{"compound": "NaHS", "space_group": "P21/m", "method": "PBEsol", "density [g/cm³]": 1.871, "mean distance to the nearest neighbour [Å]": 1.774, "lattice constant a [Å]": 3.815, "lattice constant b [Å]": 4.506, "lattice constant c [Å]": 5.869, "β of the conventional cell [°]": 99.50, "lab value": "a = 3.916, b = 4.454, c = 5.938 Å (4 K, neutron powder diffraction, on the paper's own axes); NaHS (rhombohedral, R-3m): density = 1.79 g/cm³"}
{"compound": "C1 Ge1 Si6 Sn4", "space_group": "P1", "system": "-0.5% biaxial strain in the (010) plane", "method": "PET-MAD-S 1.6 (machine-learned potential)", "volume [Å³ per atom]": 22}
{"compound": "Al4 Ca1 Cu1 Pt1 Sr1", "space_group": "C2", "system": "Amm2 order", "method": "HSE06", "computed band gap [eV]": 0.0}
{"compound": "Au2 Cu1 Pd3 Sn8", "space_group": "Pm", "method": "PBEsol", "density of states within about 0.4 eV of the Fermi level [states/eV per atom]": 0.356}
{"compound": "Cr1 Rh3", "space_group": "Pm-3m", "system": "+3.6% uniaxial strain along [111]", "method": "LDA", "computed band gap [eV]": 0.0}
{"compound": "Ba1 Pd1 Si1", "space_group": "P213", "method": "r²SCAN", "lattice constant a [Å]": 6.703, "density [g/cm³]": 5.995, "mean distance to the nearest neighbour [Å]": 2.642, "lab value": "a = 6.662 Å"}
{"compound": "As3 Ga5 P1 Sb1", "space_group": "Imm2", "method": "HSE12s+SOC", "computed band gap [eV]": 1.0}
{"compound": "Ta4V5", "space_group": "P-3m1", "system": "on the lattice of Ta4Nb5", "method": "HSE06", "net moment [μB per atom]": 1.1}